- Ba4Si3O10 (space group #139): DFT (PBEsol) calculated Eg 2.44 eV
- ZrNbMo2Cr4C4 (space group #107), at 7.5 GPa: HISS calculated Eg 0.00 eV
- cubic silver phosphate: WC (remark: doubtful: the gap is so narrow that the bands may be crossed or inverted) calculated Eg 0.11 eV
- Li6PO5I (space group #216): r²SCAN0 calculated Eg 8.10 eV
- Sr2RuFeO6 (space group C2/m): HSE06 hybrid DFT calculated Eg 1.48 eV
- PbHg3SSe3 (space group #156), -4.5% (0001) biaxial strain: HSE06 hybrid DFT calculated Eg 0.62 eV
- LiVPO (space group #51): r2SCAN meta-GGA calculated Eg 0.00 eV
- KYbBr3 (space group #221), -0.75% (111) biaxial strain: GAM (remark: 4f levels left out) calculated Eg 3.61 eV
- SnMgSe2 (space group #26): r2SCAN meta-GGA calculated Eg 2.00 eV
- FePtCo14 (space group #38): HISS calculated Eg 0.00 eV
- cadmium metasilicate (CdSiO3) (space group #51): HSE06 hybrid DFT calculated Eg 3.73 eV; vs expt.: CdSiO3 (P21/c): band gap 5.1 eV (powder, 10 K, synchrotron UV-VUV luminescence excitation edge)
- PtLi8 (space group #139), -2.4% (001) biaxial strain: r2SCAN meta-GGA calculated Eg 0.00 eV
- PdFeCo6 (space group #65): HSE03 calculated Eg 0.00 eV
- PdO2F (space group #20), +3% (010) biaxial strain: HSE06 hybrid DFT calculated Eg 0.00 eV
- C3H6S (space group #14): OFR2 calculated Eg 1.88 eV
- Pb2SnSiP4 (space group I-4): DFT (PBEsol) calculated Eg 0.25 eV